{"compound": "Sn5MgO6", "space_group": "P4mm, tetragonal", "system": "under 4.5 GPa pressure", "method": "rev-vdW-DF2", "atomic volume [A^3/atom]": 15.8}
{"compound": "vanadium dioxide", "space_group": "P21/c, monoclinic", "method": "PBEsol", "atomic volume [A^3/atom]": 9.0, "experiment": "volume = 9.84 Å³/atom (diffraction)"}
{"compound": "RuAg2O2F4", "space_group": "C2/m", "system": "-2% biaxial strain in the (010) plane", "method": "r²SCAN", "atomic volume [A^3/atom]": 14.3}
{"compound": "β-Zn2V2O7", "space_group": "C2/m", "method": "PET-OMat-S (machine-learned potential)", "atomic volume [A^3/atom]": 13.1, "experiment": "volume = 12.71 Å³/atom (diffraction)"}
{"compound": "C24H12Cl4N4O2S8", "space_group": "P-1, triclinic", "method": "r2SCAN+D3(BJ)", "atomic volume [A^3/atom]": 12.7, "experiment": "volume = 13.26 Å³/atom (293 K, diffraction)"}
{"compound": "VRh", "space_group": "Cmmm", "method": "MACE-MPA-0 (machine-learned potential)", "atomic volume [A^3/atom]": 13.6, "experiment": "VRh (P4/mmm): volume = 13.58 Å³/atom (diffraction)"}
{"compound": "TaBiSe4", "space_group": "C2/m, monoclinic", "method": "rev-vdW-DF2", "atomic volume [A^3/atom]": 26.2}
{"compound": "NiTa7", "space_group": "I4/mmm, tetragonal", "method": "MACE-MPA-0 (machine-learned potential)", "atomic volume [A^3/atom]": 17.2}